LiAg₃I₄ (I4̄2m, tetragonal); r2SCAN; volume 34.9 A^3/atom
ordered Hg₀.₇₅Zn₀.₂₅Te (Amm2, orthorhombic), under 4 GPa pressure; r2SCAN+D4; volume 30.8 A^3/atom
TiZn₂Si (P4/mmm, tetragonal); HSE06; volume 14.2 A^3/atom
MgCu4Sn (F-43m), -1% biaxial strain in the (001) plane; r2SCAN; volume 14.1 A^3/atom
TiFeO₃ (Amm2, orthorhombic); HISS; volume 11.7 A^3/atom [experiment: TiFeO3 (R-3): volume = 10.53 Å³/atom (diffraction)]
Ag2CdSe4 (I41/a), at 6 GPa; HSEsol; volume 20.3 A^3/atom
Mg2HgZnTe2S2 (Fmm2); MACE-MPA-0 (machine-learned potential); volume 28.6 A^3/atom
Bi₄S₄I₃Cl (P3m1, trigonal); rVV10; volume 32.5 A^3/atom
BaCrF₆ (R3̄m, rhombohedral); r2SCAN+rVV10; volume 13.6 A^3/atom [experiment: volume = 13.83 Å³/atom (diffraction)]
NbIn₂ (P4/mmm, tetragonal); PBEsol; volume 21.1 A^3/atom
YZrCu₂Al₂ (P6̄m2, hexagonal); LDA; volume 17.4 A^3/atom
InGa₂AlP₄ (Pmm2, orthorhombic); PBEsol; volume 21.4 A^3/atom
lanthanum sesquioxide (R3̄, rhombohedral); r2SCAN+rVV10; volume 18.6 A^3/atom [experiment: La2O3 (Ia-3): volume = 18.62 Å³/atom (diffraction)]
K₂SnWO₆ (Fm3̄m, cubic); LDA; volume 12.2 A^3/atom
NbMoSeTe3 (P3m1), -1.5% biaxial strain in the (0001) plane; r2SCAN+rVV10; volume 24.8 A^3/atom
V₇Pt (I4/mmm, tetragonal); PBEsol; volume 13.1 A^3/atom
CdZn2Se3 (Imm2); r2SCAN; volume 24.6 A^3/atom
InB₂P₂Sb (P3m1, trigonal); MS0; volume 18.3 A^3/atom
CsZnSb (P6̄m2, hexagonal); LAK; volume 38.3 A^3/atom
ZrTa (P4/nmm, tetragonal); rev-vdW-DF2; volume 20.3 A^3/atom
PdNiAgIn2 (P3m1), at 8 GPa; HSE06; volume 17.1 A^3/atom
Sc₄BiSb₃Se₄ (I4mm, tetragonal); PBEsol; volume 23.5 A^3/atom
CaMg₆Y (P4/mmm, tetragonal); HSE06; volume 26.5 A^3/atom
Sr₂NiI₆ (C2/m, monoclinic); r2SCAN+rVV10; volume 35.4 A^3/atom